DFT results

| compound | space group | system | method | remark | result | measured |
|---|---|---|---|---|---|---|
| chalcopyrite CuGaS₂ | - | uniaxially strained by -3% along [110], zero transverse strain | DFT (LDA) | - | calculated direct band gap 1.090 eV | unstrained CuGaS2 (chalcopyrite, I-42d): band gap 2.5 eV |
| Mo₃Pb | Pm-3n, no. 223 | - | hybrid DFT (HSE06) | without LO-TO splitting | highest-frequency Γ mode without LO–TO splitting 220 cm-1 | - |
| CuInNi₂Sb | P3m1, no. 156 | - | PET-OMat-S (machine-learned potential) | - | bulk modulus B 111 GPa | - |
| MoO₄Sn | P2₁3, no. 198 | +3% (001) biaxial strain | hybrid DFT (HSE06) | - | calculated direct band gap 4.002 eV | - |
| AgCrNi₂ | P4/mmm, no. 123 | - | MACE-MPA-0 (machine-learned potential) | - | polycrystalline shear modulus in the Voigt-Reuss-Hill approximation 62.61 GPa; Young's modulus (Voigt–Reuss–Hill average) 164.0 GPa; C11 251.7 GPa; C12 59.96 GPa; C13 119.6 GPa; C33 188.7 GPa | - |
| CSi | Imm2, no. 44 | under an applied pressure of 5 GPa | DFT (PBEsol) | - | volume per atom 10.6 Å3/atom | CSi (R3m) at ambient pressure: volume 10.36 Å³/atom (diffraction) |
| Mn₂Sn | I4/mmm, no. 139 | - | DFT (PBEsol) | - | lowest optical-branch frequency at the BZ center (negative for an imaginary mode) 177.3 cm-1 | - |
| CaPr2S3 | P-3m1 | on the lattice of CaLu2S3 | TASK | - | magnetic moment per atom 0.86 μB per atom | - |
| Al₂In₃N₂P₃ | R3m, no. 160 | under uniaxial strain of +1.2% in the [1-100] direction | DFT (PBEsol) | without LO-TO splitting | highest-frequency Γ mode without LO–TO splitting 682 cm-1 | - |
| CaMnO₈S₂ | C2/m, no. 12 | - | r2SCAN+rVV10 | - | heat of formation -2.11 eV/atom | - |
| RbScTe₂ | P6₃/mmc, no. 194 | - | PET-OMAD-S (machine-learned potential) | - | bulk modulus B 32 GPa | - |
| Ba2Bi2O5 | P4/mmm | - | DFT (r2SCAN) | - | ρ_calc 7.894 g/cm3; ⟨d_NN⟩ 2.378 Å; cell parameter a 4.555 Å; unit-cell edge length c 7.831 Å; mean distance between the bismuth site and the 5 closest atoms 2.241 Å | - |
| NiSi2 | Fm-3m | +2% uniaxial strain along [110] | PBEsol+DMFT | - | calculated bandgap energy 0.00 eV | - |
| CuMgPd₂ | P4/mmm, no. 123 | - | DFT (PBEsol) | - | density of electronic states g(E) within roughly 0.2 eV on either side of the Fermi level 0.216 states/eV per atom; mean magnitude of the group velocity on the Fermi surface 7.719 10⁵ m/s | - |
| AlHfS | P4/nmm, no. 129 | in the unit cell of HfGaS | DFT (PBEsol) | - | density of electronic states g(E) within roughly 0.2 eV on either side of the Fermi level 0.336 states/eV per atom; direction-averaged ω_p 4.525 eV; ab-plane unscreened plasma frequency 5.405 eV; Drude plasma energy ħω_p along the c axis 1.735 eV; direction-averaged resistivity scaling figure of merit (ρ_0λ) 17.08 10⁻¹⁶ Ω m²; in-plane ρ_0 × λ (⊥ c) 12.69 10⁻¹⁶ Ω m² | - |
| AlCu₃O₆Y₂ | C2/m, no. 12 | - | DFT (PBEsol) | - | static dielectric constant κ 11.5 | - |
| ordered KTa₀.₅Nb₀.₅O₃ | Imm2, no. 44 | - | HISS | - | calculated direct band gap 4.152 eV | - |
| CuHg2GaS4 | I-42m | - | DFT (r2SCAN) | - | heat of formation -0.46 eV/atom | - |
| MoWReS5Te | Cm | - | r2SCAN+D3(BJ) | - | volume per atom 19.3 Å3/atom | - |
| CdHg₅S₄Te₂ | P3m1, no. 156 | under uniaxial strain of +3% in the [11-20] direction | DFT (PBEsol) | - | volume per atom 28.3 Å3/atom | - |
| CdCsLiO₂ | P3m1, no. 156 | - | MACE-MPA-0 (machine-learned potential) | - | C44 23.19 GPa; ν_VRH 0.294; longitudinal sound velocity v_l (polycrystalline) 3.974 km s⁻¹; transverse elastic wave velocity in the polycrystal 2.147 km s⁻¹; Debye temperature (elastic) 274.8 K | - |
| Ra3Sr3S2O4 | P-1 | - | DFT (PBEsol) | - | transverse elastic wave velocity in the polycrystal 2.043 km s⁻¹; Debye temperature (elastic) 234.6 K | - |
| AlMg₂NaS₄ | I-42m, no. 121 | -1.2% (100) biaxial strain | DFT (r2SCAN) | - | unit-cell edge length c 10.03 Å; ρ_calc 2.100 g/cm3; ⟨d_NN⟩ 2.357 Å; shortest center-to-vertex distance in the Mg coordination polyhedron 2.455 Å; largest Mg–ligand distance in the first coordination shell 2.464 Å; ε_zz (z normal to the (100) plane) 1.261 % | - |
| Cu2CdSiS2Te2 | C2 | +1% uniaxial strain along [001] | hybrid DFT (HSE06) | - | calculated direct band gap 1.635 eV; strain energy 0.348 meV atom⁻¹; uniaxial stress σ (positive in tension) 0.479 GPa | - |
| AgCl₄Cu₃ | I-42m, no. 121 | -1.6% (001) biaxial strain | DFT (r2SCAN) | - | volume per atom 20.8 Å3/atom | - |
| Cl₂HIn | R-3m, no. 166 | - | DFT (LDA) | - | heat of formation -0.73 eV/atom | - |
| AgAlS2 | P-4m2 | at 0.5 GPa | PET-OMat-S (machine-learned potential) | - | volume per atom 21.4 Å3/atom | AgAlS2 (P3m1) at ambient pressure: volume 18.14 Å³/atom (diffraction) |
| CaTe | Pmmn | - | DFT (r2SCAN) | - | ρ_calc 2.948 g/cm3; ⟨d_NN⟩ 3.052 Å; cell parameter a 5.092 Å; cell parameter along the b axis 15.94 Å; unit-cell edge length c 6.984 Å; mean distance between the calcium site and the 4 closest atoms 3.065 Å | CaTe (B1, Fm-3m): density 4.33 g/cm³ |
| OSr₃Zn | Pm-3m, no. 221 | - | hybrid DFT (HSE06) | doubtful: it includes the strain energy of another functional's geometry | heat of formation -1.08 eV/atom | - |
| GeLi₂S₂Se₂Sr | C2, no. 5 | -2% (001) biaxial strain | DFT (PBEsol) | - | lowest optical-branch frequency at the BZ center (negative for an imaginary mode) 80.82 cm-1; mean high-frequency relative permittivity 5.772; orientationally averaged refractive index in the long-wavelength limit 2.403 | - |
| L10 PtV | - | - | WC | - | density of electronic states g(E) within roughly 0.2 eV on either side of the Fermi level 0.705 states/eV per atom; mean magnitude of the group velocity on the Fermi surface 4.514 10⁵ m/s; direction-averaged ω_p 5.632 eV; ab-plane unscreened plasma frequency 5.758 eV; Drude plasma energy ħω_p along the c axis 5.370 eV; direction-averaged resistivity scaling figure of merit (ρ_0λ) 8.460 10⁻¹⁶ Ω m² | - |
| EuFLiS | P4/nmm, no. 129 | - | DFT (r2SCAN) | - | magnetic moment per atom 1.75 μB per atom | - |